{"compound": "ilmenite-type ZnSnO3", "space_group": "R-3", "method": "DFT (LDA)", "directionally averaged hole effective mass (harmonic mean) [m₀]": 2.715}
{"compound": "arsenic(III) selenide", "space_group": "C2/m, No. 12", "method": "r2SCAN+rVV10", "remark": "doubtful", "directionally averaged hole effective mass (harmonic mean) [m₀]": 0.704}
{"compound": "PbCaHf2O6", "space_group": "P4/mmm, No. 123", "method": "DFT-PBEsol", "remark": "doubtful", "directionally averaged hole effective mass (harmonic mean) [m₀]": 0.516}
{"compound": "palladium thiophosphate", "space_group": "P-3m1, No. 164", "system": "-1.5% isotropic strain within the (0001) plane", "method": "DFT (LDA)", "directionally averaged hole effective mass (harmonic mean) [m₀]": 1.106}
{"compound": "SrSi6N8", "space_group": "Imm2, No. 44", "system": "+4.5% [001]/[100] shear strain", "method": "DFT-PBEsol", "directionally averaged hole effective mass (harmonic mean) [m₀]": 1.416, "energy relative to the unstrained structure [meV per atom]": 8.717, "shear stress σ_s [GPa]": 5.264}
{"compound": "MgGeO2", "space_group": "P4mm, No. 99", "method": "SCAN", "remark": "doubtful", "directionally averaged hole effective mass (harmonic mean) [m₀]": 1.852}
{"compound": "niobium(V) oxychloride", "space_group": "P42/mnm, No. 136", "system": "at 4.5 GPa", "method": "DFT (LDA)", "directionally averaged hole effective mass (harmonic mean) [m₀]": 1.028}
{"compound": "zirconium nitride bromide", "system": "two-dimensional (2D) nanosheet, +2% in-plane biaxial strain", "method": "DFT-PBEsol", "directionally averaged hole effective mass (harmonic mean) [m₀]": 1.650, "energy relative to the unstrained structure [meV per atom]": 9.367, "average in-plane stress σ_2D (+ tensile, − compressive) [N/m]": 4.013}
{"compound": "BaMg2P2", "space_group": "P-3m1", "system": "+0.75% biaxial strain in the (0001) plane", "method": "DFT-r2SCAN", "directionally averaged hole effective mass (harmonic mean) [m₀]": 0.373}
{"compound": "MoSSe", "space_group": "P-6m2, No. 187", "system": "under uniaxial strain of +2% in the [11-20] direction", "method": "rev-vdW-DF2", "directionally averaged hole effective mass (harmonic mean) [m₀]": 0.810, "energy relative to the unstrained structure [meV per atom]": 4.007, "uniaxial stress σ (positive in tension) [GPa]": 3.421}
{"compound": "Li2TaVO6", "space_group": "P4/m, No. 83", "method": "MS2", "directionally averaged hole effective mass (harmonic mean) [m₀]": 1.805}
{"compound": "Ga4NP3", "space_group": "P-4m2, No. 115", "system": "+6.75% [100]/[001] shear strain", "method": "DFT-r2SCAN", "directionally averaged hole effective mass (harmonic mean) [m₀]": 0.235, "energy relative to the unstrained structure [meV per atom]": 20.03, "shear stress σ_s [GPa]": 5.358}
{"compound": "ScSbTe3", "system": "two-dimensional (2D) nanosheet", "method": "DFT-r2SCAN", "directionally averaged hole effective mass (harmonic mean) [m₀]": 0.327}
{"compound": "Sc2Ge2Te5", "space_group": "P-3m1, No. 164", "system": "under uniaxial strain of -1.2% in the [0001] direction", "method": "rev-vdW-DF2", "directionally averaged hole effective mass (harmonic mean) [m₀]": 0.659, "energy relative to the unstrained structure [meV per atom]": 0.652, "uniaxial stress σ (positive in tension) [GPa]": -0.593}
{"compound": "TiSiC2", "space_group": "R3m, No. 160", "method": "DFT-PBEsol", "directionally averaged hole effective mass (harmonic mean) [m₀]": 1.377}
{"compound": "CdTiO3", "space_group": "Imma", "method": "DFT (LDA)", "directionally averaged hole effective mass (harmonic mean) [m₀]": 1.693}
{"compound": "MgZnSn2O6", "space_group": "R3, No. 146", "method": "DFT-PBEsol", "remark": "doubtful", "directionally averaged hole effective mass (harmonic mean) [m₀]": 2.020}
{"compound": "sodium germanate", "space_group": "Cmc21, No. 36", "system": "+1.5% isotropic strain within the (001) plane", "method": "DFT-r2SCAN", "remark": "doubtful", "directionally averaged hole effective mass (harmonic mean) [m₀]": 3.388}
{"compound": "Cd3SeTe2", "space_group": "P3m1, No. 156", "system": "under uniaxial strain of +1% in the [1-100] direction", "method": "TPSS", "directionally averaged hole effective mass (harmonic mean) [m₀]": 0.159}
{"compound": "Cd7S5Se2", "space_group": "I-4m2, No. 119", "method": "DFT-PBEsol", "directionally averaged hole effective mass (harmonic mean) [m₀]": 0.242}
{"compound": "AlB7N8", "space_group": "Cm, No. 8", "method": "PBE+D3(BJ)", "remark": "doubtful", "directionally averaged hole effective mass (harmonic mean) [m₀]": 1.045}
{"compound": "InAlS3", "space_group": "Cm, No. 8", "method": "revPBE+D3(BJ)", "directionally averaged hole effective mass (harmonic mean) [m₀]": 1.365}
{"compound": "Zn7S2Se5", "space_group": "R3m", "method": "DFT (LDA)", "directionally averaged hole effective mass (harmonic mean) [m₀]": 0.273}
{"compound": "wurtzite indium(III) phosphide", "method": "DFT-PBE", "directionally averaged hole effective mass (harmonic mean) [m₀]": 0.125, "experimental value": "InP (P63mc): hole mass 0.25 m_e (nanostructure, in the basal plane, magneto-photoluminescence up to 29 T)"}
{"compound": "indium monoselenide", "system": "two-dimensional (2D) nanosheet, ε_xx = +4%, other strain components zero, x ∥ shortest lattice vector", "method": "LDA (VWN)", "directionally averaged hole effective mass (harmonic mean) [m₀]": 0.688}
{"compound": "Mo4Se5Te3", "space_group": "Cm, No. 8", "method": "PBE+D3(BJ)", "directionally averaged hole effective mass (harmonic mean) [m₀]": 1.221}
{"compound": "Al3Ga3WO12", "space_group": "R3, No. 146", "method": "DFT-PBE", "directionally averaged hole effective mass (harmonic mean) [m₀]": 2.247}
{"compound": "Zn2GaAl3O8", "space_group": "Cm, No. 8", "system": "+0.8% isotropic strain within the (100) plane", "method": "DFT (LDA)", "remark": "doubtful", "directionally averaged hole effective mass (harmonic mean) [m₀]": 1.615}
{"compound": "CdZn2S2Te", "space_group": "Imm2, No. 44", "method": "DFT-PBEsol", "directionally averaged hole effective mass (harmonic mean) [m₀]": 0.512}
{"compound": "CaZnO2", "space_group": "P-6m2, No. 187", "method": "DFT-PBEsol", "directionally averaged hole effective mass (harmonic mean) [m₀]": 1.122, "Hill-averaged shear modulus G_H [GPa]": 35.73, "modulus of elasticity (Hill average) [GPa]": 96.87, "C11 [GPa]": 143.3, "C12 [GPa]": 114.9}
{"compound": "BaSrHfSnO6", "space_group": "P42/mmc", "method": "DFT-PBEsol", "remark": "doubtful", "directionally averaged hole effective mass (harmonic mean) [m₀]": 1.099}
{"compound": "Al3As2Sb", "space_group": "Imm2", "method": "DFT-PBE", "remark": "doubtful", "directionally averaged hole effective mass (harmonic mean) [m₀]": 0.205}